Computed values

Within vdW-DF-cx, the (111) facet of L12 Fe3Pt in Pm-3m (6.5 Å slab) is found to have a computed E_gap of 0.00 eV.

A neutral vacancy on the scandium sublattice (site 3 of 3) in scandium aluminum nitride Sc2AlN3 in P-3m1 (48 atoms/cell) was studied in DFT (LDA), where its net spin magnetization integrated over the cell equals 0.934 Bohr magnetons and its highest spin magnetic moment among all atomic sites equals 0.080 Bohr magnetons.

Within DFT-PBE, the (11-20) facet of ZnSiN2 in R-3m (8.5 Å slab) is found to have a surface energy of 1.45 J/m2.

The (111) facet of Fe in Fm-3m (9.8 Å slab) was studied in DFT-PBEsol (remark: doubtful), where its workfunction equals 5.28 eV. Experimentally, Fe (bcc, Im-3m) has a work function of 4.81 eV (single crystal, (111) face, photoemission).

The (010) facet of Al3AsSb2 in Imm2 (19.1 Å slab) was studied in DFT-r2SCAN, where its surface energy equals 0.66 J/m2.

A gallium-for-zinc substitution (site 1 of 2) in magnesium zinc sulfide MgZn2S3 in R3m (1 in every 8 substituted) was studied in DFT-PBE (remark: doubtful: it includes the strain energy of another functional's geometry), where its energy of substitution equals 1.43 eV.

The (11-20) surface of BiP in R3m (8.1 Å film) was studied in PBE+D3(BJ), where its workfunction equals 3.74 eV.

Within DFT-PBE, the (001) facet of hafnium vanadium nitride HfVN2 in Pmmn (10.2 Å slab) is found to have a surface energy of 2.31 J/m2.

A neutral interstitial oxygen atom in lanthanum palladium germanide LaPd2Ge2 in I4/mmm (supercell size: 25 atoms, reference: pure elements) was studied in r2SCAN+D3(BJ) (remark: doubtful: it includes the strain energy of another functional's geometry), where its defect formation enthalpy ΔH_f equals -2.17 eV.

Within DFT-PBE, the (11-20) facet of silver cobalt oxide AgCoO2 in R-3m (8.5 Å slab) is found to have an IP of 4.46 eV.

Th4As3PTe4 in I-42m was studied in SevenNet-l3i5 (machine-learned potential), where its B_0 equals 70 GPa.

Within DFT-r2SCAN, cubic NbC is found to have a DOS within ~0.4 eV of E_F of 0.349 states/eV per atom.

Within DFT-r2SCAN, the (100) facet of calcium lanthanum aluminum oxide CaLaAlO4 in I4mm (5.6 Å slab) is found to have a mean nearest-neighbour distance of 2.012 Å, a height difference between the highest and lowest nuclei in the film of 3.986 Å and a minimum nearest-neighbour distance of 1.791 Å.

the lithium copper phosphide LiCu2P2 in I4/mmm was studied in vdW-DF-C09, where its DOS within ~0.4 eV of E_F equals 0.196 states/eV per atom.

Si substituting for Ga in Li2IrGa in F-43m (1 in 8) was studied in DFT-r2SCAN, where its energy of substitution equals -0.56 eV.

The (11-20) facet of NbSiC2 in R3m (8.0 Å slab) was studied in DFT-PBEsol, where its DOS within ~0.2 eV of E_F equals 0.288 states/eV per atom.

The (010) facet of titanium nickel germanide TiNiGe2 in Pmn2_1 (11.5 Å slab) was studied in DFT-r2SCAN, where its surface energy equals 1.17 J/m2.

Within DFT (LDA), CdZn4Se5 in I-4m2 (remark: doubtful: it includes the strain energy of another functional's geometry) is found to have a formation energy of -0.62 eV per atom.

Within DFT (LDA), WSSe in P3m1 is found to have a computed largest spacing between adjacent energy levels near the Fermi level of 0.703 eV and a computed gap between the highest occupied and lowest unoccupied levels of 0.703 eV. In the lab, WSSe (P3m1) shows an optical gap of 1.9 eV (film, 1 layer, 0 K, photoluminescence).

the silver indium iodide AgInI4 in P-3m1 was studied in PBE+D3(BJ), where its DOS within ~0.4 eV of E_F equals 0.771 states/eV per atom.

Within DFT (LDA), a two-dimensional structure of 1T-SnSSe (3L) (remark: doubtful) is found to have a CBM depth below vacuum of 6.01 eV.

A neutral Cu interstitial in Zn2SSe in P-4m2 (32-atom cell, from the pure elements) was studied in SevenNet-l3i5 (machine-learned potential), where its defect formation enthalpy ΔH_f equals 1.22 eV.

A film, in (110) orientation, of cadmium oxide CdO (thickness of about 14 Å, with substitution of the outermost Cd by Mg) was studied in HSE06@PBE, where its computed direct band gap equals 1.478 eV.

Within PBE+D3(BJ), a two-dimensional structure of 1T-TiTe2 in P-3m1 (3L) is found to have a cleavage energy E_cl of 0.68 J/m2.

Within DFT-PBE, the (100) facet of tungsten ruthenium oxide WRuO4 in P-42_1m (9.5 Å slab) (remark: doubtful: the gap is so narrow that the bands may be crossed or inverted) is found to have a computed direct band gap of 0.341 eV.

Within DFT-HSE06, ordered MoS0.5Se0.5Te in P3m1 is found to have a computed largest spacing between adjacent energy levels near the Fermi level of 0.511 eV and a computed gap between the highest occupied and lowest unoccupied levels of 0.511 eV.

A sheet of InGaTeSe was studied in DFT (LDA) (remark: doubtful: it includes the strain energy of another functional's geometry), where its formation energy equals -0.33 eV per atom.

Within DFT (LDA), the (001) surface of Ti4VN5 in Immm (7.4 Å film) is found to have a DOS within ~0.2 eV of E_F of 0.716 states/eV per atom.

Si4C3Ge in Pm was studied in SCAN, where its DOS within ~0.4 eV of E_F equals 0.111 states/eV per atom.

The (010) surface of SnGeO4 in P21/c (4.6 Å film) was studied in DFT-PBEsol, where its IP equals 8.19 eV.

A two-dimensional structure of ordered In0.75Ga0.25Se in Pm (2L) was studied in HSEsol (remark: doubtful), where its CBM depth below vacuum equals 4.44 eV.

Within DFT-r2SCAN, a two-dimensional structure of Hf3SeS4Te is found to have an IP of 6.06 eV.